Calculations on Pb2SbVO6 [Amm2] with GGA-PBE (remark: doubtful) yield a c of 8.123 Å.
Calculations on In2CuGeO6 [P-6m2] (external pressure of 16 GPa) with GGA-PBE yield a c of 11.35 Å, a ρ of 6.868 g/cm^3 and an average nearest-neighbor distance of 1.929 Å.
With GGA-PBE, we obtain for molybdenum monophosphide (MoP) [P-6m2] (biaxial ε_∥ = -2%, (10-10) plane) a c of 3.131 Å, a ρ of 7.422 g/cm^3, an average nearest-neighbor distance of 2.433 Å, a distance from molybdenum to the closest atom in its first coordination shell of 2.433 Å, a distance from molybdenum to the furthest atom in its first coordination sphere of 2.448 Å and a strain along the (10-10) plane normal of 1.714 %. As measured, unstrained MoP (P-6m2) has a density of 7.34 g/cm³. As measured, unstrained MoP (WC type, hexagonal, P-6m2) has a = 3.23, c = 3.207 Å.
Calculations on copper silver oxide (CuAg7O4) [R-3m] (biaxial ε_∥ = +2%, (10-10) plane) with GGA-PBE yield a c of 15.41 Å, a ρ of 6.836 g/cm^3, an average nearest-neighbor distance of 2.026 Å, a distance from silver to the closest atom in its first coordination shell of 2.061 Å, a distance from silver to the furthest atom in its first coordination sphere of 2.139 Å and a strain along the (10-10) plane normal of -3.545 %.
With GGA-PBEsol, we obtain for rutile titanium(IV) oxide (biaxial ε_∥ = -1.2%, (100) plane) a c of 2.907 Å, a ρ of 4.309 g/cm^3, an average nearest-neighbor distance of 1.935 Å, a distance from oxygen to the closest atom in its first coordination shell of 1.935 Å, a distance from oxygen to the furthest atom in its first coordination sphere of 1.979 Å and a strain along the (100) plane normal of 1.524 %. Measurements on unstrained TiO2 (P42/mnm) find a = 4.59, c = 2.96 Å (powder, X-ray diffraction). Measurements on unstrained TiO2 (rutile, P42/mnm) find a density of 4.2 g/cm³ (293 K).
Calculations on SnHf2SiO8 [I-4m2] (biaxial ε_∥ = +1.5%, (100) plane) with r²SCAN yield a c of 6.474 Å, a ρ of 7.199 g/cm^3, an average nearest-neighbor distance of 1.839 Å, a distance from tin to the closest atom in its first coordination shell of 1.924 Å, a distance from tin to the furthest atom in its first coordination sphere of 1.925 Å and a strain along the (100) plane normal of -1.278 %.
Calculations on hafnium(IV) silicate (HfSiO4) [I41/amd] (uniaxial strain ε = +3.6% along [100]) with GGA-PBE yield a c of 5.956 Å, a ρ of 6.602 g/cm^3, an average nearest-neighbor distance of 1.726 Å, a distance from oxygen to the closest atom in its first coordination shell of 1.643 Å, a distance from oxygen to the furthest atom in its first coordination sphere of 1.644 Å and a ⟨ε_⊥⟩ of -0.538 %. When unstrained HfSiO4 (hafnon, zircon type, I41/amd) is measured, a = 6.58, c = 5.98 Å (X-ray diffraction). When unstrained HfSiO4 (tetragonal, I41/amd) is measured, the density is 7 g/cm³ (298 K).
With r²SCAN, we obtain for rhodochrosite (manganous carbonate) [R-3c] (biaxial ε_∥ = -1%, (10-10) plane) a c of 15.36 Å, a ρ of 3.782 g/cm^3, an average nearest-neighbor distance of 1.466 Å, a distance from carbon to the closest atom in its first coordination shell of 1.290 Å, a distance from carbon to the furthest atom in its first coordination sphere of 1.291 Å and a strain along the (10-10) plane normal of 0.857 %. In experiments on unstrained MnCO3 (hexagonal, R-3c), the density is 3.7 g/cm³ (298 K). In experiments on unstrained MnCO3 (rhodochrosite, R-3c), a = 4.74, c = 15.54 Å.
Calculations on Ba8Sb4OH2 [I4/mmm] with GGA-PBEsol yield a c of 37.40 Å, a ρ of 5.404 g/cm^3 and an average nearest-neighbor distance of 2.901 Å. In the lab, it shows a = 5.153, c = 37.917 Å (X-ray diffraction).
Calculations on titanium cobalt antimonide (Ti5CoSb2) [I4/mcm] (biaxial ε_∥ = +3%, (100) plane) with GGA-PBE yield a c of 5.219 Å, a ρ of 6.222 g/cm^3, an average nearest-neighbor distance of 2.634 Å, a distance from cobalt to the closest atom in its first coordination shell of 2.582 Å, a distance from cobalt to the furthest atom in its first coordination sphere of 2.609 Å and a strain along the (100) plane normal of -2.099 %.
Calculations on β-trimagnesium diarsenide [P-3m1] (biaxial ε_∥ = +2%, (10-10) plane) with GGA-PBEsol yield a c of 6.811 Å, a ρ of 3.440 g/cm^3, an average nearest-neighbor distance of 2.653 Å, a distance from magnesium to the closest atom in its first coordination shell of 2.608 Å, a distance from magnesium to the furthest atom in its first coordination sphere of 2.970 Å and a strain along the (10-10) plane normal of -1.602 %. When unstrained Mg3As2 (Mn2O3 type, Ia-3) is measured, the density is 3.148 g/cm³. When unstrained Mg3As2 (hexagonal high-temperature modification, P-3m1) is measured, a = 4.26, c = 6.738 Å.
With GGA-PBE, we obtain for gold thallium oxide (AuTlO2) [R-3m] (remark: doubtful) a c of 17.87 Å and an average of the 6 shortest interatomic distances from the Au site of 2.608 Å.
Calculations on SiSn [R3m] (-2.25% uniaxial strain along [11-20]) with GGA-PBE yield a c of 53.08 Å, a ρ of 4.421 g/cm^3, an average nearest-neighbor distance of 2.549 Å, a distance from tin to the closest atom in its first coordination shell of 2.601 Å, a distance from tin to the furthest atom in its first coordination sphere of 2.876 Å and a ⟨ε_⊥⟩ of 0.560 %.
Calculations on alpha-manganomanganic oxide (biaxial ε_∥ = +2%, (100) plane) with GGA-PBEsol (remark: not the ground state) yield a c of 9.547 Å, a ρ of 4.775 g/cm^3, an average nearest-neighbor distance of 1.946 Å, a distance from oxygen to the closest atom in its first coordination shell of 1.927 Å, a distance from oxygen to the furthest atom in its first coordination sphere of 2.032 Å and a strain along the (100) plane normal of -1.292 %. Experimentally, unstrained Mn3O4 (I41/amd) has a = 5.765, c = 9.442 Å (diffraction). Experimentally, unstrained Mn3O4 (hausmannite (alpha), I41/amd) has a density of 4.84 g/cm³.
With LDA, we obtain for barium titanium tantalum oxide (Ba2TiTaO6) [P4/mmm] (remark: doubtful) a c of 8.007 Å.
With GGA-PBEsol, we obtain for barium strontium silicide (Ba3SrSi8) [R32] (biaxial ε_∥ = -1.6%, (11-20) plane) a c of 11.33 Å, a ρ of 4.241 g/cm^3, an average nearest-neighbor distance of 2.678 Å, a distance from strontium to the closest atom in its first coordination shell of 3.243 Å, a distance from strontium to the furthest atom in its first coordination sphere of 3.320 Å and a strain along the (11-20) plane normal of 0.980 %.
Calculations on SnGeTe2 [R-3m] (uniaxial strain ε = +2% along [11-20]) with GGA-PBEsol yield a c of 21.02 Å, a ρ of 6.490 g/cm^3, an average nearest-neighbor distance of 3.012 Å, a distance from tin to the closest atom in its first coordination shell of 3.125 Å, a distance from tin to the furthest atom in its first coordination sphere of 3.136 Å and a ⟨ε_⊥⟩ of -0.602 %.
With GGA-PBEsol, we obtain for rutile hafnium(IV) oxide (uniaxial strain ε = -2% along [100]) a c of 3.205 Å, a ρ of 9.494 g/cm^3, an average nearest-neighbor distance of 2.070 Å, a distance from oxygen to the closest atom in its first coordination shell of 2.070 Å, a distance from oxygen to the furthest atom in its first coordination sphere of 2.077 Å and a ⟨ε_⊥⟩ of 0.755 %. Experimentally, unstrained HfO2 (phase not stated) has a density of 10.1 g/cm³.
With GGA-PBEsol, we obtain for Ruddlesden-Popper distrontium stannate [I4/mmm] (biaxial ε_∥ = +2%, (100) plane) a c of 12.80 Å, a ρ of 5.594 g/cm^3, an average nearest-neighbor distance of 2.162 Å, a distance from tin to the closest atom in its first coordination shell of 2.007 Å, a distance from tin to the furthest atom in its first coordination sphere of 2.083 Å and a strain along the (100) plane normal of -0.998 %. As measured, unstrained Sr2SnO4 (K2MgF4 type, I4/mmm) has a = 4.037, c = 12.53 Å.
Calculations on 14H-carborundum (biaxial ε_∥ = +0.5%, (10-10) plane) with r²SCAN yield a c of 35.41 Å, a ρ of 3.197 g/cm^3, an average nearest-neighbor distance of 1.886 Å, a distance from carbon to the closest atom in its first coordination shell of 1.886 Å, a distance from carbon to the furthest atom in its first coordination sphere of 1.901 Å and a strain along the (10-10) plane normal of -0.150 %. Experiment gives unstrained SiC (P3m1) a = 3.08, c = 35.277 Å (diffraction). Experiment gives unstrained SiC (phase not stated) a density of 3.21 g/cm³ (platelets).
With GGA-PBE, we obtain for ScZn2 intermetallic [I41/amd] (remark: doubtful) a c of 23.14 Å.
Calculations on V5CN4 [R-3m] (biaxial ε_∥ = +2%, (11-20) plane) with r²SCAN yield a c of 36.32 Å, a ρ of 6.012 g/cm^3, an average nearest-neighbor distance of 2.050 Å, a distance from nitrogen to the closest atom in its first coordination shell of 2.054 Å, a distance from nitrogen to the furthest atom in its first coordination sphere of 2.185 Å and a strain along the (11-20) plane normal of -1.349 %.
With GGA-PBEsol, we obtain for NbVCP [P-6m2] (biaxial ε_∥ = -2.4%, (10-10) plane) a c of 10.88 Å, a ρ of 6.613 g/cm^3, an average nearest-neighbor distance of 2.176 Å, a distance from carbon to the closest atom in its first coordination shell of 2.045 Å, a distance from carbon to the furthest atom in its first coordination sphere of 2.208 Å and a strain along the (10-10) plane normal of 2.023 %.
Calculations on niobium monophosphide (NbP) [I41md] (biaxial ε_∥ = -1.5%, (100) plane) with GGA-PBE yield a c of 11.26 Å, a ρ of 6.551 g/cm^3, an average nearest-neighbor distance of 2.525 Å, a distance from niobium to the closest atom in its first coordination shell of 2.516 Å, a distance from niobium to the furthest atom in its first coordination sphere of 2.536 Å and a strain along the (100) plane normal of 1.343 %. Experimentally, unstrained NbP (I41md) has a density of 6.504 g/cm³ (X-ray). Experimentally, unstrained NbP (non-centrosymmetric tetragonal, I41md) has a = 3.335, c = 11.379 Å (300 K, powder XRD).